DFT results

- CaO12Sr3Ti4 in C2, monoclinic, (101) slab: DFT (r2SCAN) surface energy 1.24 J/m2
- Cu2O in Pn-3m: AMSET without the carriers' screening of phonons (r2SCAN's bands fitted to HSE06's, with spin-orbit coupling) mobility of electrons at 600 K by AMSET 53 cm²/(V s), Seebeck coefficient with 10¹⁹ electrons per cm³ at 600 K by AMSET -365 μV/K, mobility of electrons at 600 K by AMSET along the second-best axis 53 cm²/(V s), rate at which polar phonons scatter electrons in the pure crystal at 600 K 24.5 per ps, share of polar phonons in the pure crystal's scattering of electrons at 600 K 64 %, conductivity with 10¹⁹ electrons per cm³ at 600 K by AMSET 52 S/cm
- Cd2Zn2SeS3 in C2: hybrid DFT (HSE06) computed least direct gap 2.41 eV
- MnO4V in Cmcm, orthorhombic: r2SCAN+U+rVV10 shear modulus 41 GPa, Young's modulus 110 GPa
- CrGaNi6 in P4/mmm, tetragonal: DFT (r2SCAN) shear modulus 91 GPa, Young's modulus 237 GPa
- AlCTi3 in P4/mbm, tetragonal: DFT (r2SCAN) bulk modulus 161 GPa [expt.: AlCTi3 (Pm-3m): bulk modulus = 140.4 GPa (powder)]
- BeCd3Se4 in P-43m, cubic: DFT (r2SCAN) computed least direct gap 1.63 eV
- O4RhTa in I41md, tetragonal: perturbation theory (r2SCAN) electronic permittivity, as AMSET was given it 7.6
- Sb2Sc3Se in Immm, orthorhombic, wavelength: 555, thickness: 200: DFT-PBEsol yellowness b* 0.0, chroma C* 1, share of sunlight that a flat surface absorbs 55 %, transmittance of daylight through a film 200 nm thick 0.00 %, width of the hyperbolic range of photon energy 0.00 eV, contrast of the reflectance between polarisations at 555 nm 1 points
- MoPt2Si3 in Pmc21, orthorhombic: phonons alone in PBEsol, at 300 K mean free path of electrons at 300 K 12.5 nm
- CrNi6Sn in P4/mmm: DFT (r2SCAN) bulk modulus 191 GPa
- GeTe in Pnma, orthorhombic: r2SCAN+D4 lattice thermal conductivity along a at 300 K by the Boltzmann equation in r2SCAN 0.87 W/(m K), lattice thermal conductivity along b at 300 K by the Boltzmann equation in r2SCAN 5.97 W/(m K), lattice thermal conductivity along c at 300 K by the Boltzmann equation in r2SCAN 2.20 W/(m K), share of the heat-carrying phonons' scattering that is by four-phonon collisions at 300 K by the Boltzmann equation in r2SCAN 19.9 %, free path beyond which half of the heat is carried at 300 K by the Boltzmann equation in r2SCAN 20.4 nm, mean lattice thermal conductivity with one isotope of each element at 300 K by the Boltzmann equation in r2SCAN 3.14 W/(m K) [expt.: GeTe (rhombohedral, R3m): thermal conductivity = 3.37 W/(m K) (polycrystal, 7.8e+20 carriers per cm³, 298 K, lattice part)]
- Al2PrSi2 in P-3m1, trigonal, (10-13) slab: DFT (r2SCAN) surface energy 0.92 J/m2
- AlNi4Si3Y2 in P-4m2, tetragonal, (100) slab, without spin polarization: DFT-PBEsol surface energy 1.91 J/m2
- Bi2MoO6 in Pca21: r2SCAN+rVV10 strength per volume of all the infrared lines between 770 and 1250 cm⁻¹ 3.88 km/mol per Å³
- CdMgY in P-62m, hexagonal, (10-11) slab: DFT (r2SCAN) surface energy 1.14 J/m2
- La2Pd2In in P4/mbm: DFT (r2SCAN) bulk modulus 75 GPa [expt.: bulk modulus = 48 GPa (linear compressibilities under hydrostatic pressure)]
- alpha-MnMoO4, (010) slab: r2SCAN+U surface energy 0.36 J/m2
- Gd2Ni2Cl in P-6m2: Boltzmann equation in r2SCAN+rVV10 share of the lattice thermal conductivity that is tunnelling between modes at 300 K by the Boltzmann equation in r2SCAN 6.66 %, mean width of the phonons, as a share of their frequency, at 300 K by the Boltzmann equation in r2SCAN 4.29 %
- NaSmSe2 in R-3m: DFT (r2SCAN) formation energy -1.98 eV/atom
- MoO12Sc6 in R-3, rhombohedral: DFT (r2SCAN) lattice thermal conductivity in its best direction at 300 K by the Boltzmann equation in r2SCAN 6.05 W/(m K)
- AgGaMgSe3 in Cm, monoclinic: DFT (r2SCAN) electronic permittivity by r2SCAN 6.31
- double perovskite Ba2CaO6Te: DFT (r2SCAN) formation energy -2.63 eV/atom
- Bi12O16(PO4) in I23: DFT (r2SCAN) shear modulus 29 GPa, Young's modulus 75 GPa
- AlNY3 in Pm-3m, cubic: r2SCAN, quasi-harmonic to first order mean linear thermal expansion at 300 K by r2SCAN 8.3 10⁻⁶/K, mean linear thermal expansion from 300 to 1000 K by r2SCAN 9.1 10⁻⁶/K, mean Grüneisen parameter at 300 K by r2SCAN 1.31, thermal pressure coefficient at 300 K by r2SCAN 2.28 MPa/K
- Ru, (10-10) slab: DFT (r2SCAN) surface energy 3.19 J/m2
- O4VZr in P2/c, monoclinic: Boltzmann equation in r2SCAN+U (remark: without scattering by spins) ratio of the best direction's lattice thermal conductivity to the worst's at 300 K by the Boltzmann equation in r2SCAN+U 1.74, lattice thermal conductivity in its worst direction at 300 K by the Boltzmann equation in r2SCAN+U 6.12 W/(m K), mean lattice thermal conductivity at 300 K by the Boltzmann equation in r2SCAN+U 8.71 W/(m K)
- OSrTeZn in P63mc, hexagonal: Boltzmann equation in r2SCAN share of the lattice thermal conductivity that is tunnelling between modes at 300 K by the Boltzmann equation in r2SCAN 1.25 %, ratio of the lattice thermal conductivity in r2SCAN at 300 K in the best direction to that in the worst 2.55, lattice thermal conductivity in r2SCAN at 300 K in the worst direction 2.31 W/(m K), mean width of the phonons, as a share of their frequency, in r2SCAN at 300 K 1.5 %, mean lattice thermal conductivity at 300 K by the Boltzmann equation in r2SCAN 4.69 W/(m K)
- Ge6Rh7Zr4 in Im-3m, cubic: DFT (r2SCAN) formation energy -0.91 eV/atom
- BaTe2 in I4/mcm: hybrid DFT (HSE06) electronic permittivity 7.02, lowest optical vibration at Γ 17 cm⁻¹, highest vibration at Γ, with the longitudinal shift 185 cm⁻¹
- Ge3P4 in I-42m, tetragonal: DFT (r2SCAN) formation energy 0.03 eV/atom
- ordered MgTe0.5Se0.5 in P-4m2, tetragonal: hybrid DFT (HSE06) computed band gap 2.82 eV